Calculated properties

DFT (r2SCAN) run on MoAmO5 [P2_1/c, no. 14] finished: average volume per atom = 14.2 Å³/atom
DFT (r2SCAN) run on SnIn4Pd3Ba2 [P-4m2, no. 115] finished: average volume per atom = 25.8 Å³/atom
r2SCAN+rVV10 run on SnSrP [P4/nmm, no. 129] finished: average volume per atom = 28.3 Å³/atom
DFT (r2SCAN) run on Cr3SiB4 [Pmmm, no. 47] finished: average volume per atom = 8.3 Å³/atom
r2SCAN+U run on CoLa3O7 [Cmcm, no. 63] finished: average volume per atom = 13.9 Å³/atom
DFT (r2SCAN) run on Zr2Ti3Cu2 [R3m] finished: average volume per atom = 17.3 Å³/atom
DFT (r2SCAN) run on Ni5TiP [P4/mmm, no. 123] finished: average volume per atom = 11.6 Å³/atom
DFT (r2SCAN) run on InZnCa3 [Cmcm, no. 63] finished: average volume per atom = 29.7 Å³/atom
r2SCAN+rVV10 run on PbCs2GeCl6 [Fm-3m, no. 225] finished: average volume per atom = 32.0 Å³/atom
r2SCAN+rVV10 run on W2TeSe3 [P-6m2, no. 187] finished: average volume per atom = 21.8 Å³/atom
DFT (r2SCAN) run on Sr2CuPoO6 [I4/m] finished: average volume per atom = 13.2 Å³/atom
DFT (r2SCAN) run on In15Sc4Y [P4/mmm, no. 123] finished: average volume per atom = 23.1 Å³/atom
DFT (r2SCAN) run on Gd5Si4 [Pnma] finished: average volume per atom = 24.0 Å³/atom [experiment: volume = 23.73 Å³/atom (298 K, diffraction)]
DFT (r2SCAN) run on ScAcSrO4 [I4mm, no. 107] finished: average volume per atom = 15.1 Å³/atom
r2SCAN+rVV10 run on TiS3 [Cmcm] finished: average volume per atom = 18.9 Å³/atom [experiment: TiS3 (P21/m): volume = 18.12 Å³/atom (293 K, diffraction)]
r2SCAN+rVV10 run on Tl3Rb3As2 [Cmcm, no. 63] finished: average volume per atom = 34.1 Å³/atom